When LiAlSe2 (Pna21) is measured, the band gap is 3.6 eV (powder, optical band gap). According to LDA, LiAlSe2 (lithium aluminum selenide) [P-4m2] has a calculated energy band gap of 2.05 eV.
According to r2SCAN, LaCuPt2Zn2 [Cccm] has an average volume per atom of 17.4 A^3/atom.
According to SevenNet-l3i5 (machine-learned potential), Cd2Sn2AsSb3 [C2] (uniaxial strain ∥ [100]: -1.5%) has an E_strain of 0.651 meV per atom and a uniaxial normal stress (compression negative) of -0.397 GPa.
According to HISS, Hf2TiFe6Sn3 [Immm] has an average volume per atom of 13.9 A^3/atom.
According to HSE06, ordered Ge0.5Sn2.5C [Pmm2] has an average volume per atom of 22.8 A^3/atom.
According to PBEsol, SrCa2I6 [P-6] has an average volume per atom of 34.0 A^3/atom.
According to SevenNet-0 (machine-learned potential), AuZrAsO5 [C2/c] (remark: without LO-TO splitting) has a highest optical phonon frequency at Γ of 836 1/cm.
At the GFN1-xTB (tight binding) level, InAl5P6 [C222] shows a B_0 of 70 GPa.
According to HSE06, Zr2AgAl3 [R-3m] has an electronic density of states near the Fermi level (within about 0.2 eV) of 0.574 states/eV per atom, a modulus of rigidity (Hill average) of 86.26 GPa, an aggregate Young's modulus Y (VRH) of 209.2 GPa, an elastic stiffness constant C11 of 237.4 GPa, an elastic stiffness constant C12 of 56.78 GPa and an elastic stiffness constant C13 of 64.70 GPa.
At the PBEsol level, AlP (aluminium phosphide) [P42/mnm] shows an average volume per atom of 21.4 A^3/atom.
At the r2SCAN level, FeRhCoSi [F-43m] (uniaxial strain ∥ [001]: +2%) shows an electronic density of states near the Fermi level (within about 0.2 eV) of 0.614 states/eV per atom, a Fermi-surface average of v_F of 3.712 10⁵ m/s, a spin polarisation in the vicinity of the Fermi level of -49.08 %, a largest atomic spin magnetic moment of 3.263 μ_B, an E_strain of 1.592 meV per atom and a uniaxial normal stress (compression negative) of 2.294 GPa.
At the PBEsol level, InAl2GaAsSb3 [Pm] shows an average volume per atom of 28.6 A^3/atom.
According to MACE-MPA-0 (machine-learned potential), Hf4CB3 [P4/mmm] has a B_0 of 195 GPa.
At the rVV10 level, Y2ScInN4 [Cmmm] (-1% uniaxial strain along [010]) shows an E_strain of 0.987 meV per atom and a uniaxial normal stress (compression negative) of -2.186 GPa.
At the r2SCAN level, InAl4Sb5 [Imm2] shows a formation energy of -0.26 eV/atom.
According to PET-OMat-S (machine-learned potential), AgSbSn2 [P4/mmm] has an average volume per atom of 25.0 A^3/atom.
At the r2SCAN level, ordered Mg0.4Zn0.6O [I-4m2] ((001) biaxial strain, ε_∥ = -3%, ε_⊥ = 0) shows an average nearest-neighbor distance of 1.930 Å, a smallest first-neighbour distance of zinc of 1.939 Å and a first-shell Zn bond distance (max.) of 1.943 Å.
At the PBEsol level, TaNi2In [Fm-3m] shows an electronic density of states near the Fermi level (within about 0.2 eV) of 0.574 states/eV per atom, a Fermi-surface average of v_F of 3.607 10⁵ m/s, a modulus of rigidity (Hill average) of 60.31 GPa, an aggregate Young's modulus Y (VRH) of 164.1 GPa, an elastic stiffness constant C11 of 234.7 GPa and an elastic stiffness constant C12 of 176.9 GPa.
At the r2SCAN level, Sn3Pb3Si2 [P3m1] ((0001) in-plane biaxial strain of +0.5%) shows a lowest zone-center optical phonon frequency (negative if imaginary) of 20.00 1/cm.
At the HSE06 level, B2 ruthenium aluminide (uniaxial strain ∥ [111]: -4.5%) shows an electronic density of states near the Fermi level (within about 0.2 eV) of 0.617 states/eV per atom, a Fermi-surface average of v_F of 6.718 10⁵ m/s, an E_strain of 34.53 meV per atom and a uniaxial normal stress (compression negative) of -19.28 GPa.
According to PBEsol, TaNi6Sn [P4/mmm] (+2% biaxial strain in the (110) plane) has an electronic density of states near the Fermi level (within about 0.2 eV) of 0.610 states/eV per atom, an E_strain of 11.71 meV per atom and an average in-plane normal stress (+ tensile, − compressive) of 7.405 GPa.
At the PET-OMat-S (machine-learned potential) level, Al7P5As2 [R3m] shows a formation energy of -0.58 eV/atom.
According to HSE06, Gd3Cu2AgO6 [C2/m] has a net spin moment of 1.75 μB per atom.
According to r²SCAN+rVV10, CuAuSn2Sb2 [P-4m2] (remark: doubtful: it includes the strain energy of another functional's geometry) has an E_mix (ref. AuSnSb and CuSnSb, both F-43m) of 9.868 meV per atom.